Co3Zn2Li3O8 (R-3m) by r²SCAN+rVV10 => formation energy -1.70 eV per atom
NbSbS2 (P63/mmc) by vdW-DF-cx => formation energy -0.88 eV per atom
WLuSe2Br3 (P-3) by r²SCAN+rVV10 => formation energy -1.43 eV per atom
Ta3W5ReRu (P4mm) by DFT-PBE => formation energy -0.16 eV per atom
Hf3O (P63/mmc) by DFT-r2SCAN => formation energy -1.32 eV per atom
Cs2GeSe4 (C2/m) by r²SCAN+rVV10 => formation energy -0.94 eV per atom
AlZnYbH (P4/nmm) by DFT-PBE => formation energy -0.39 eV per atom
Hg3TeF6 (P1) by rev-vdW-DF2 => formation energy -1.55 eV per atom
CaLiAs (Pnma) by optB86b-vdW => formation energy -1.13 eV per atom
TiHgCs2F6 (Fm-3m) by r²SCAN+rVV10 => formation energy -3.13 eV per atom
PtMg2 (Fm-3m) by DFT-r2SCAN => formation energy -0.66 eV per atom; vs measured: PtMg2 (I4/mcm): formation enthalpy -196 kJ/mol (at 298 K, by solution calorimetry)
ZrGaS3 (R3m) by r²SCAN+rVV10 => formation energy -1.38 eV per atom
Ba2ZnO3 (Cmcm) by DFT-r2SCAN => formation energy -2.40 eV per atom
ZrFeSe (F-43m) by DFT-r2SCAN => formation energy -0.46 eV per atom
Zn13Ag5Mo2 (R-3m) by DFT-r2SCAN => formation energy -0.01 eV per atom
PdLiH (I4122) by DFT-r2SCAN => formation energy -0.39 eV per atom
ZnGa (Pnma) by DFT-r2SCAN => formation energy 0.12 eV per atom
ZnPtY2 (Fm-3m) by DFT-PBEsol => formation energy -0.78 eV per atom
NaHgVO4 (Cmcm) by r²SCAN+rVV10 => formation energy -1.92 eV per atom
Mo2PH (P63/mmc) by DFT-r2SCAN => formation energy -0.39 eV per atom
AcAlCaO4 (I4mm) by DFT-r2SCAN => formation energy -3.44 eV per atom
Sn2Mg2Sr (P4/nmm) by r²SCAN+rVV10 => formation energy -0.51 eV per atom
Cs2GeCl4 (Fmm2) by r²SCAN+rVV10 => formation energy -1.80 eV per atom
RbKI2O6 (R3) by DFT-r2SCAN => formation energy -0.95 eV per atom
hessite (Ag2Te) by DFT-r2SCAN => formation energy -0.09 eV per atom; vs measured: formation enthalpy -37.24 kJ/mol
Zn2Pt2Ca (I4/mmm) by DFT-r2SCAN => formation energy -0.76 eV per atom
Li4Ge2I7Br (Pm) by DFT-r2SCAN => formation energy -0.93 eV per atom
beta-SnS (Cmcm) by optB86b-vdW => formation energy -0.53 eV per atom; vs measured: SnS (Pnma): formation enthalpy -24 kcal/mol, or -0.52 eV/atom (298 K)
Au2Nb (P6/mmm) by DFT-r2SCAN => formation energy -0.16 eV per atom
Al2HgS4 (Fd-3m) by DFT-r2SCAN => formation energy -0.97 eV per atom
GaNi3Hf3 (Cmcm) by r²SCAN+rVV10 => formation energy -0.49 eV per atom
HfMg6O8 (Fm-3m) by DFT-r2SCAN => formation energy -3.02 eV per atom